Crystal  Space group  System  Theory  Remark  Result  measured
rhombohedral VBaF6  R-3m, No. 166  -  TASK  -  largest on-site spin moment 1.032 Bohr magnetons  -
Sc2InAlN4  Pm  +1.5% biaxial strain in the (010) plane, other dimensions held  DFT (PBEsol)  -  E_strained − E_unstrained 5.532 meV atom⁻¹; average in-plane stress (tensile positive) 4.603 GPa  -
BeCdSe2  Cm  -2.25% biaxial strain in the (010) plane, other dimensions held  DFT (PBEsol)  without LO-TO splitting  top zone-centre optical mode 537 cm^-1  -
tetragonal Sr2SeH2  I4/mmm, No. 139  using the Sr2TeH2 cell parameters  DFT (PBEsol)  without LO-TO splitting  top zone-centre optical mode 859 cm^-1  -
BaSrNi2Ru2Ge4  C222  -  r2SCAN meta-GGA  -  cell volume per atom 19.8 A^3/atom  -
trigonal Ga6In2Se7S  P3m1, No. 156  +0.5% (0001) biaxial strain  HSE06+D3(BJ)  -  computed band gap 1.44 eV  -
orthorhombic VW3  Cmmm, No. 65  -  RPA@r²SCAN  -  heat of formation -0.05 eV/atom  -
2H delafossite silver aluminate  -  -0.75% (11-20) biaxial strain  CHGNet 0.3.0 (machine-learned potential)  -  cell volume per atom 11.3 A^3/atom  unstrained AgAlO2 (P63/mmc): volume 11.09 Å³/atom (diffraction)
monoclinic Nb2MgS6  C2/m, No. 12  -  DFT (PBEsol)  -  CBM effective mass 0.98 mₑ  -
monoclinic HfCaNa2Te4  P2/m, No. 10  -0.8% (001) biaxial strain  DFT (PBEsol)  -  cell volume per atom 29.3 A^3/atom  -
Rb2PdO2  Cmc21  -  DFT (PBEsol)  doubtful  ⟨ε∞⟩ 4.585; polarization-averaged long-wavelength refractive index 2.141  -
orthorhombic GeSi7  Amm2, No. 38  -  HISS  -  computed band gap 1.34 eV  -
tetragonal HgCdS2  I-42d, No. 122  -  HSE06 hybrid DFT  -  computed band gap 1.23 eV  -
trigonal ZnI2 (zinc iodide)  P-3m1, No. 164  -  DFT-LDA  -  cell volume per atom 29.7 A^3/atom  -
triclinic CdZn3MgTe5  P1, No. 1  -  DFT (PBEsol)  -  ⟨ε∞⟩ 8.201; polarization-averaged long-wavelength refractive index 2.864  -
Mo2RuAl  Immm  -  r2SCAN meta-GGA  -  cell volume per atom 14.5 A^3/atom  -